Computed values

In2Ti2O7 [C2/m], -2% biaxial strain in the (001) plane; GGA-PBEsol; mean atomic volume: 13 Å³ per atom
Ag1 Au1 Cl6 Cs2 [I4/mmm]; LDA; mean atomic volume: 26 Å³ per atom; vs experimental value: volume = 29.98 Å³/atom (diffraction)
Al3 Ga2 Hg3 Pd1 [P-62m]; PET-MAD-S 1.6 (machine-learned potential); mean atomic volume: 19 Å³ per atom
W3Pd2 [I4/mmm], +3% biaxial strain in the (110) plane; EAM (force field) (remark: doubtful: this method may have relaxed the cell to another structure than the given one); mean atomic volume: 16 Å³ per atom
Ge1 Ni2 Si3 Ti4 [Amm2]; MACE-MPA-0 (machine-learned potential); mean atomic volume: 14 Å³ per atom
Ba2LaSbO6 [R-3]; GGA-PBEsol; mean atomic volume: 16 Å³ per atom
Cr1 Ru2 [C2/m]; GGA-PBEsol; mean atomic volume: 13 Å³ per atom
Cu7 Pt5 [Cm], +3% (001) biaxial strain; r²SCAN; mean atomic volume: 13 Å³ per atom
Nb3Mo2Cu [Cmmm]; MACE-MPA-0 (machine-learned potential); mean atomic volume: 16 Å³ per atom
Al1 Au8 Zn2 [C2/m], -2% (100) biaxial strain; GGA-PBEsol; mean atomic volume: 16 Å³ per atom
β-aluminum titanate [Cmcm], uniaxial strain ∥ [001]: +2%; GGA-PBEsol; mean atomic volume: 10 Å³ per atom
Cd1 F6 Mo1 [R-3]; CHGNet 0.3.0 (machine-learned potential); mean atomic volume: 17 Å³ per atom